Simulation summary

Calculations on Cu3Ir4Ge2 (copper iridium germanide) in P-3m1 with MACE-MPA-0 (machine-learned potential) yield a volume of 13.5 Å³/atom.

Calculations on scheelite-type bismuth arsenate with r2SCAN yield a volume of 12.7 Å³/atom. Measurements on BiAsO4 (I41/a) find a volume of 12.58 Å³/atom (diffraction).

Calculations on GaAl2P3 (gallium aluminum phosphide) in P3m1 (under 1.5 GPa pressure) with LDA yield a volume of 19.8 Å³/atom.

Calculations on Ti3InN (titanium indium nitride) in Pm-3m with MS-B86bl yield a volume of 14.7 Å³/atom.

With mBEEF, we obtain for RbCa2TaO5 (rubidium calcium tantalum oxide) in Immm a volume of 14.9 Å³/atom.

Calculations on PbInTlBr2I2 in Cm with HSE06 yield a volume of 40.6 Å³/atom.

With r2SCAN-L, we obtain for half-Heusler PtMgSb in F-43m (+1% (110) biaxial strain) a volume of 21.2 Å³/atom.

Calculations on 2H-tungsten disulfide (-4.5% [1-100] uniaxial strain) with GFN1-xTB (tight binding) (remark: doubtful: it relaxed to a cell whose proportions differ from the given one's by over 8%) yield a volume of 16.6 Å³/atom. Experiment gives unstrained WS2 (P63/mmc) a volume of 17.68 Å³/atom (diffraction).

With SCAN+rVV10, we obtain for Ir2LaB2N in I4/mmm (-0.8% [001] uniaxial strain) a volume of 12.5 Å³/atom.

Calculations on In2B4N3P3 in C222 with LDA yield a volume of 11.4 Å³/atom.

Calculations on PtAu2In intermetallic in I-4m2 with HSE06 yield a volume of 17.5 Å³/atom.

Calculations on SrGaAlTe4 (strontium gallium aluminum telluride) in P4/nbm with Hartree-Fock yield a volume of 38.4 Å³/atom.

Calculations on CaBi2ZrO6 in R-3 with LDA yield a volume of 14.6 Å³/atom.

Calculations on Au4SrAs2 in R-3m with r2SCAN+SOC yield a volume of 20.9 Å³/atom.

Calculations on CaYZn4 intermetallic in Immm with vdW-DF3-opt2 yield a volume of 20.0 Å³/atom.

With r2SCAN, we obtain for LaBrClI in Pm a volume of 32.4 Å³/atom.

With HISS, we obtain for wolframite nickel tungstate (remark: not the ground state) a volume of 10.6 Å³/atom. Experimentally, it has a volume of 10.65 Å³/atom (diffraction).

Calculations on Ti2WNi intermetallic in Fm-3m (+0.5% [001] uniaxial strain) with HSE06 yield a volume of 14.5 Å³/atom.

Calculations on KLi2F3 (potassium lithium fluoride) in Immm (+0.8% (010) biaxial strain) with PET-MAD-S 1.6 (machine-learned potential) yield a volume of 11.5 Å³/atom.

Calculations on Zr3S3Se2Te in P3m1 (-2.4% biaxial strain in the (0001) plane) with r2SCAN+D3(BJ) yield a volume of 24.0 Å³/atom.

Calculations on Si in P21/m (at 4 GPa) with GFN1-xTB (tight binding) yield a volume of 21.6 Å³/atom. In experiments on Si (Fd-3m) at ambient pressure, the volume is 20.02 Å³/atom (300 K, diffraction).

Calculations on hafnium monosulfide in P63mc with PBEsol yield a volume of 20.0 Å³/atom.

Calculations on InTaO4 in C2/m with PBEsol yield a volume of 14.2 Å³/atom. In the lab, InTaO4 (P2/c) shows a volume of 11.98 Å³/atom (diffraction).

Calculations on ordered InBr0.25Cl0.75 in Cm with PBEsol yield a volume of 28.3 Å³/atom.